When tetragonal Ag2 Sc1 (I4/mmm) is calculated with LDA, the energy of formation is -0.37 eV per atom.

Measurements on Ag2MoO4 (Fd-3m) find a formation enthalpy of -840.9 kJ/mol. When cubic silver orthomolybdate (Ag2MoO4) (Fd-3m) is calculated with PBE, the energy of formation is -1.17 eV per atom.

Measurements on Ga1 Ti2 (P63/mmc) find a formation enthalpy of -117 kJ/mol (powder, 298 K, direct synthesis calorimetry). When hexagonal Ga1 Ti2 (P63/mmc) is calculated with SCAN, the energy of formation is -0.48 eV per atom.

In experiments on Ca3WO6 (P21/c), the formation enthalpy is -2930 kJ/mol (298 K, thermochemical tables). We ran revTPSS on monoclinic tricalcium tungstate (Ca3WO6) (P21/c) and found that its energy of formation is -2.83 eV per atom.

As measured, MgB4 (Pnma) has a formation enthalpy of -25.1 kcal/mol (298 K, high-temperature equilibrium). We ran r²SCAN-L on orthorhombic magnesium tetraboride (MgB4) (Pnma) and found that its energy of formation is -0.16 eV per atom.

Measurements on USi2 (I41/amd) find a formation enthalpy of -131 kJ/mol (direct-reaction calorimetry). When tetragonal uranium disilicide (USi2) (I41/amd) is calculated with PET-OMat (a learned potential that was trained on PBE), at its own relaxed structure and not DFT's, the energy of formation is -0.33 eV per atom.

When TiB2 (P6/mmm) is measured, the formation enthalpy is -323.8 kJ/mol (298 K). We ran PBE on AlB2-type TiB2 (P6/mmm) and found that its energy of formation is -1.07 eV per atom.

We ran PBE+D3 on Ca2ZnSi2O7 (P-421m) and found that its energy of formation is -2.81 eV per atom.

In experiments on PbSiO3 (P2/c), the formation enthalpy is -273.83 kcal/mol (alamosite). We ran vdW-DF2 on PbSiO3 (P2/c) and found that its energy of formation is -2.37 eV per atom.

Experimentally, TlI (Cmcm) has a formation enthalpy of -30 kcal/mol. When CsCl-type TlI (Pm-3m) is calculated with rVV10, the energy of formation is -0.64 eV per atom.

When monoclinic In1 Rb1 S2 (C2/c) is calculated with B3LYP, the energy of formation is -1.14 eV per atom.

We ran vdW-DF2 on monoclinic Ge1 In2 Li2 Se6 (Cc) and found that its energy of formation is -0.71 eV per atom.

As measured, SrS (Fm-3m) has a formation enthalpy of -472.4 kJ/mol, or -2.448 eV/atom (298 K). We ran r²SCAN+rVV10 on rock-salt SrS (Fm-3m) and found that its energy of formation is -2.49 eV per atom.

When CoSi (P213) is measured, the formation enthalpy is -24 kcal/mol (FeSi type). We ran BLYP on B20 CoSi (P213) and found that its energy of formation is -0.29 eV per atom.

When Y2C electride (R-3m) is calculated with PET-OMATPES (a learned potential that was trained on r²SCAN), at its own relaxed structure and not DFT's, the energy of formation is -0.43 eV per atom.

When cubic Ga1 Hf1 Ni2 (Fm-3m) is calculated with r²SCAN+rVV10, corrected for spin-orbit coupling, the energy of formation is -0.57 eV per atom.

We ran PBEsol on cubic GGG (Gd3Ga5O12) (Ia-3d) and found that its energy of formation is -2.59 eV per atom.

Measurements on HfC (Fm-3m) find a formation enthalpy of -55 kcal/mol (cubic face-centered). When rock-salt HfC (Fm-3m) is calculated with optB86b-vdW, the energy of formation is -1.03 eV per atom.

We ran r²SCAN, corrected for spin-orbit coupling on cubic thallium vanadium sulfide (Tl3VS4) (I-43m) and found that its energy of formation is -0.68 eV per atom.

When Hf5Sn3 (P63/mcm) is calculated with revPBE+D3, the energy of formation is -0.46 eV per atom.

We ran rVV10 on rhombohedral thallium bismuth disulfide (TlBiS2) (R-3m) and found that its energy of formation is -0.48 eV per atom.

We ran PBE on cubic Al2 Gd1 (Fd-3m) and found that its energy of formation is -0.53 eV per atom.

When hexagonal B1 Pt2 (P63/mmc) is calculated with PET-OMATPES (a learned potential that was trained on r²SCAN), at its own relaxed structure and not DFT's, the energy of formation is -0.20 eV per atom.

When tetragonal ferrous telluride (P4/nmm) is calculated with rVV10, the energy of formation is 0.01 eV per atom.